{"formula": "InGaTeS2", "sg": "Cmc21", "xc": "r²SCAN+rVV10", "B_0 [GPa]": 34}
{"formula": "MgCoO2", "sg": "P21/m, No. 11", "xc": "r²SCAN+U", "shear modulus G [GPa]": 104, "Young's modulus (Y) [GPa]": 261}
{"formula": "Ag2ZnSiTe4", "sg": "I-42m", "xc": "r2SCAN", "theoretical band-gap energy [eV]": 0.48}
{"formula": "CrTi2O5", "sg": "P-1", "case": "element: Ti", "xc": "PBEsol+U+V (U and V by linear response)", "highest PBEsol+U+V on-site magnetic moment [μB]": 2.49}
{"formula": "NiPt8", "sg": "I4/mmm, No. 139", "xc": "r2SCAN", "maximum local moment m_max [μB]": 1.27, "net magnetization [T]": 0.25, "absolute value of the spin polarization at E_F [%]": 13, "energetic preference for ferromagnetism over the lowest-lying alternative ordering [meV per magnetic atom]": 15}
{"formula": "Cu2NiSiO5", "sg": "C2/m, No. 12", "xc": "r2SCAN", "B_0 [GPa]": 133}
{"formula": "half-Heusler LiInSn", "xc": "r2SCAN", "ΔH_f [eV/atom]": -0.27}
{"formula": "Cu6CdO8", "sg": "Fm-3m", "xc": "r2SCAN", "atomic volume [Å³ per atom]": 12.8}
{"formula": "Sc5Te4(310)", "sg": "I4/m, No. 87", "xc": "r2SCAN", "surface energy [J m-2]": 0.48}
{"formula": "SrBi2O6", "sg": "P-31m, No. 162", "xc": "the RPA on formation and cohesion (on r²SCAN's orbitals)", "random-phase-approximation (RPA) formation energy [eV/atom]": -1.49, "atomisation energy per atom within the random phase approximation (RPA) [eV/atom]": 3.86}
{"formula": "K3B6O10Br", "sg": "R3m, No. 160", "xc": "diffusion Monte Carlo on cohesion (with LDA's fixed nodes, against r²SCAN+rVV10)", "DMC correction to E_coh [eV/atom]": -0.12}
{"formula": "GdScO3", "sg": "Pnma", "xc": "r2SCAN", "ΔH_f [eV/atom]": -3.80}
{"formula": "LuV2O6", "sg": "C2/m, No. 12", "xc": "HSE06", "theoretical direct gap E_g^dir [eV]": 2.52, "ρ [g cm⁻³]": 5.79, "energy above the convex hull of competing phases [meV atom⁻¹]": 86}
{"formula": "BaNb4O6", "sg": "P4/mmm, No. 123", "xc": "r2SCAN", "net magnetization [μB per atom]": 0.00}
{"formula": "K2HgGeTe4", "sg": "I-42m, No. 121", "xc": "GW (G0W0 from r²SCAN)", "theoretical band-gap energy [eV]": 1.25}
{"formula": "wurtzite GaP", "sg": "P63mc", "xc": "HSE06, with r²SCAN's spin-orbit correction", "theoretical absorber band gap in the cell [eV]": 2.14, "lab value": "GaP (wurtzite, P63mc): band gap = 2.13 eV (nanostructure, 4 K)"}
{"formula": "BaAl4O7", "sg": "C2/c, No. 15", "xc": "r2SCAN", "B_0 [GPa]": 108}
{"formula": "PbMoF6", "sg": "P-1, No. 2", "xc": "r2SCAN", "ρ [g cm⁻³]": 6.45, "energy above the convex hull of competing phases [meV atom⁻¹]": -24, "cohesion energy [eV/atom]": 4.37}
{"formula": "Sr3BiN", "sg": "Pm-3m", "xc": "r²SCAN, under hydrostatic pressure", "hydrostatic bulk modulus [GPa]": 47.8}
{"formula": "Ba2PI", "sg": "R-3m, No. 166", "xc": "r2SCAN", "ρ [g cm⁻³]": 4.40, "energy above the convex hull of competing phases [meV atom⁻¹]": -89, "cohesion energy [eV/atom]": 3.89, "lab value": "density = 4.48 g/cm³ (anti-α-NaFeO2 type)"}
{"formula": "MoO(PO4)", "sg": "Cc, No. 9", "xc": "r²SCAN+U", "atomic volume [Å³ per atom]": 12.4, "lab value": "volume = 12.23 Å³/atom (300 K, diffraction)"}
{"formula": "Sc3Ni2Zn3", "sg": "Cmcm, No. 63", "xc": "r2SCAN", "ρ [g cm⁻³]": 5.63, "energy above the convex hull of competing phases [meV atom⁻¹]": 78, "cohesion energy [eV/atom]": 3.61, "density of states at the Fermi level [per eV per atom]": 0.71}
{"formula": "rock-salt PbTe", "sg": "Fm-3m", "xc": "the RPA on the volume (on r²SCAN's orbitals)", "equilibrium volume V_0 within the random phase approximation (RPA) [Å³ per atom]": 34.06, "lab value": "volume = 33.60 Å³/atom (diffraction)"}
{"formula": "Mn3FeGe2", "sg": "Ibam, No. 72", "xc": "r²SCAN, harmonic", "lowest zone-center optical phonon frequency from r2SCAN (imaginary modes shown as negative) [cm-1]": 40, "r2SCAN wavenumber of the highest optical mode at Γ excluding the non-analytical term [cm-1]": 310, "lowest phonon frequency at cell-doubling wave vectors from r2SCAN (negative values denote imaginary modes) [cm-1]": 16, "frequency of the most unstable phonon mode from r2SCAN (negative, or 0 if all modes are stable) [cm-1]": 0, "highest phonon frequency calculated with r2SCAN [cm-1]": 314, "r2SCAN phonon frequency averaged over all modes [cm-1]": 178}